Formula  Symmetry  Case  Theory  Remark  Result  lab value
orthorhombic Ca3MnO4  Cmc2_1, No. 36  -  r2SCAN+rVV10  -  density 3.71 g/cm3; cohesive energy (E_coh) 5.60 eV per atom  -
Ac3AlO6  Cmc21  -  DFT-HSE06  -  total magnetic moment per atom 0.00 μB per atom  -
Cu(IO3)3  R-3  -  r2SCAN+rVV10  the magnetic order is undecided  total magnetic moment per atom 0.15 μB per atom  -
Ba2Ru3Zn14  R-3m  -  DFT-r2SCAN  -  cell volume per atom 17.4 Å³ per atom  -
triclinic Na3YMn2O6  P-1, No. 2  -  r2SCAN+U+rVV10  -  cell volume per atom 11.7 Å³ per atom  -
monoclinic Sc2Co6Zn11  Cm, No. 8  -  DFT-PBEsol  -  cell volume per atom 13.4 Å³ per atom  -
Nd4N2S3  C2/m  -  DFT-PBE  4f levels left out  calculated lowest direct bandgap 1.29 eV  -
tetragonal TiNi2B2C  I4/mmm, No. 139  -  DFT-r2SCAN  -  density 5.77 g/cm3; E_compound − E_competing phases 279 meV/atom; cohesive energy (E_coh) 5.98 eV per atom; D(E_F) 0.68 per eV per atom  -
monoclinic Mn2O2(SeO4)  C2, No. 5  -  DFT-r2SCAN  -  maximum magnetic moment on an individual atom 3.18 Bohr magnetons; magnetization 0.00 T; energy by which FM order is favored over the best competing order -70 meV per magnetic atom  -
tetragonal Na2CrO4  I-42d, No. 122  -  DFT-r2SCAN  -  cell volume per atom 15.1 Å³ per atom  Na2CrO4 (Cmcm): volume = 13.84 Å³/atom (diffraction)
trigonal Mn2Co2RhSb  P-3m1, No. 164  -  DFT-r2SCAN  -  total magnetic moment per atom 1.67 μB per atom  -
Mg2PtSi  F-43m  -  DFT-r2SCAN  -  cell volume per atom 15.6 Å³ per atom  Mg2PtSi (P63/mmc): volume = 16.73 Å³/atom (diffraction)
tetragonal CsCdSb  I4_1md, No. 109  -  HSEsol  -  total magnetic moment per atom 0.00 μB per atom  -
TlBiS2  C2/c  -  r2SCAN+rVV10  -  bulk modulus B 27 GPa  TlBiS2 (R-3m): bulk modulus = 37.6 GPa
orthorhombic Rb2PdTe2  Immm, No. 71  -  DFT-r2SCAN  -  density 4.97 g/cm3; E_compound − E_competing phases -26 meV/atom; cohesive energy (E_coh) 2.98 eV per atom  -
TlCoCl3  Pnma  transition: Néel  r2SCAN+U fit to orders, Monte Carlo  -  T_N from exchange constants fitted to spin-configuration energies 190 K  TlCoCl3 (Pbca): Néel temperature = 29.5 K (from magnetisation measurements)
cubic MnCuP  F-43m, No. 216  -  r2SCAN+rVV10  -  formation energy -0.38 eV per atom  -
cubic RhH  Fm-3m, No. 225  without spin polarization  DFT-PBE  -  shear elastic modulus 50 GPa; Young's modulus 140 GPa  -
trigonal CsAu3S2  P-3m1, No. 164  gap: HSE06, wavelength: 1550, thickness: 500  r2SCAN+rVV10 with independent particles and HSE06's gap, where absorption reaches 1 per μm  by direct transitions alone, 0.09 eV above the indirect gap  E(α = 1 μm⁻¹) 2.71 eV  -
Cs4HgBi2  R-3m  -  r2SCAN+rVV10  -  cell volume per atom 55.7 Å³ per atom  -
U9N8  I4/mmm  -  the learned potential PET-OMATPES, at its own relaxed structure and not DFT's  -  V_0 (MLIP-relaxed structure) 15.10 Å³ per atom; E_f (MLIP energies, MLIP-relaxed geometries) -1.406 eV per atom; energy relative to competing phases from a machine-learning potential at its own optimized geometries 45 meV/atom  -
monoclinic Mn2(CO3)(SeO3)  Pc, No. 7  -  r2SCAN+U  -  total magnetic moment per atom 0.00 μB per atom  -
Tl3LuNb2O8  P-3m1  -  r2SCAN+rVV10  -  calculated bandgap 3.53 eV  -
hexagonal TmPdPb  P-62m, No. 189  -  DFT-PBE  -  cell volume per atom 22.5 Å³ per atom  -
tetragonal Rb2UO4  I4/mmm, No. 139  -  DFT-HSE06  -  calculated bandgap 3.80 eV  -
monoclinic Na2CO3  -  -  PBE0  -  calculated lowest direct bandgap 6.61 eV; density 2.54 g/cm3; E_compound − E_competing phases -228 meV/atom  density = 2.53 g/cm³ (printed as specific gravity)
Eu2H2Se  P-3m1  -  DFT-PBE  -  maximum magnetic moment on an individual atom 6.52 Bohr magnetons; magnetization 1.62 T; magnitude of the spin polarisation of the Fermi-level density of states 100 %; energy by which FM order is favored over the best competing order 25 meV per magnetic atom  -
monoclinic Sc4PtSi4  C2/m, No. 12  -  DFT-r2SCAN  -  density 5.14 g/cm3; E_compound − E_competing phases 49 meV/atom; cohesive energy (E_coh) 5.46 eV per atom; D(E_F) 0.57 per eV per atom  -
rhombohedral ScTiN2  R-3m, No. 166  -  DFT-PBE  -  density 4.83 g/cm3; cohesive energy (E_coh) 6.81 eV per atom; D(E_F) 0.34 per eV per atom  -
BaCoIO6  P312  -  r2SCAN+U  -  total magnetic moment per atom 0.00 μB per atom  -
K3BiBr6  R3  -  r2SCAN+rVV10  -  total magnetic moment per atom 0.00 μB per atom  -
monoclinic Cs2FeO3  C2/c, No. 15  -  r2SCAN+U  -  cell volume per atom 19.4 Å³ per atom  -